DFT results

Na2NiO6 [R-3]; DFT-PBEsol; density of states N(E) averaged over approximately E<sub>F</sub> ± 0.2 eV: 0.468 states/eV per atom; spin polarization P close to the Fermi level: -24.16 %; maximum site-projected spin moment: 0.534 μ_B
Sc<sub>2</sub>InAlN<sub>4</sub> [Pmmm, no. 47], +0.75% biaxial strain in the (001) plane; DFT-PBE; electron band mass: 0.27 m0
rock-salt LuBi [Fm-3m], +1.6% uniaxial strain along [111], other dimensions held; WC; calculated band-gap energy: 0.00 eV; vs observed: unstrained LuBi (Fm-3m): band gap 0 eV (metallic, no gap)
HfMoTe4 [Pm]; rVV10; V/N: 29.1 Å³/atom
GaN; DFT (LDA); elastic-constant Debye temperature T<sub>D</sub>: 627.2 K; vs observed: Debye temperature 600 K (wurtzite)
Ta<sub>4</sub>VN<sub>5</sub> [P-6m2, no. 187]; DFT (r2SCAN); density of states N(E) averaged over approximately E<sub>F</sub> ± 0.2 eV: 0.046 states/eV per atom
Pb<sub>5</sub>Si<sub>3</sub> [R3m, no. 160]; DFT-PBEsol; calculated band-gap energy: 0.00 eV
Nb2ZrTiO8 [P-42m]; DFT-PBE; enthalpy of formation: -2.80 eV atom⁻¹